Computed values

Ca-Au-Al compound Ca2Au5Al2 (P4/mmm), +0.5% biaxial strain in the (100) plane | PBEsol | volume 19.9 Å³/atom
Eu-Ti-Pt compound Eu3TiPt4 (P4/mmm) | PET-OMat-S (machine-learned potential) | volume 21.2 Å³/atom
BaSeP2O8 (C2/m), -3% biaxial strain in the (001) plane | PBEsol | volume 13.3 Å³/atom
Mg-Ru-Cu-Zn compound MgRuCuZn (Pmmm), +3.6% biaxial strain in the (001) plane | PET-MAD-S 1.6 (machine-learned potential) | volume 14.1 Å³/atom
platinum zinc germanide (Pt2ZnGe2) (P-3m1), at 4 GPa | r²SCAN+D3(BJ) | volume 16.1 Å³/atom
C7H10Se5 (P1) | rVV10 | volume 13.0 Å³/atom
Lu-Fe-Ga compound LuFeGa5 (P4/mmm) | PBEsol | volume 16.2 Å³/atom
vacancy-ordered double perovskite Cs2SnBr6 | PBEsol | volume 35.0 Å³/atom
NaIn3 (Pm-3m) | PET-MAD-S 1.6 (machine-learned potential) | volume 25.1 Å³/atom
SnGe2Br6 (C2/m) | LDA | volume 28.8 Å³/atom
nickel aluminum phosphide (Ni12AlP3) (P4/mmm) | HISS | volume 10.2 Å³/atom
Ca-Y compound Ca3Y (Cmmm) | PBEsol | volume 37.1 Å³/atom
Cd2N (Pbcn) | HSE03 | volume 17.1 Å³/atom
B2 NiTi (Pm-3m) | vdW-DF-cx | volume 13.1 Å³/atom; vs observed: NiTi (P21/m): volume = 13.64 Å³/atom (diffraction)
samarium iron carbide (SmFe2C2) (I4/mmm) | PET-OMat-S (machine-learned potential) | volume 11.8 Å³/atom
cesium sodium vanadium oxide (CsNa2VO4) (I-42m) | optB88-vdW | volume 16.9 Å³/atom
niobium silicide (Nb3Si2) (P4/mbm) | PBEsol | volume 15.6 Å³/atom
TaMoN (P4/nmm), -1% uniaxial strain along [001] | PBEsol | volume 12.1 Å³/atom; vs observed: unstrained TaMoN (P4/nmm): volume = 12.34 Å³/atom (diffraction)
otavite (CdCO3) (R-3c) | PET-MAD-S 1.6 (machine-learned potential) | volume 11.5 Å³/atom; vs observed: volume = 11.39 Å³/atom (diffraction)
cesium scandium sulfide (CsScS2) (P6_3/mmc), at 1.5 GPa | HSE06 | volume 25.1 Å³/atom
HfTa2WO10 (P4), at 10 GPa | SCAN | volume 12.0 Å³/atom
cobalt platinum nickel silicide (CoPtNi2Si4) (I4mm), +2.4% biaxial strain in the (001) plane | HISS | volume 11.9 Å³/atom
Co3RuNi4 (P4/mmm) | r2SCAN | volume 11.1 Å³/atom
pyrochlore-type Sc2Si2O7 | PET-OMat-S (machine-learned potential) | volume 9.4 Å³/atom; vs observed: Sc2Si2O7 (C2/m): volume = 11.47 Å³/atom (diffraction)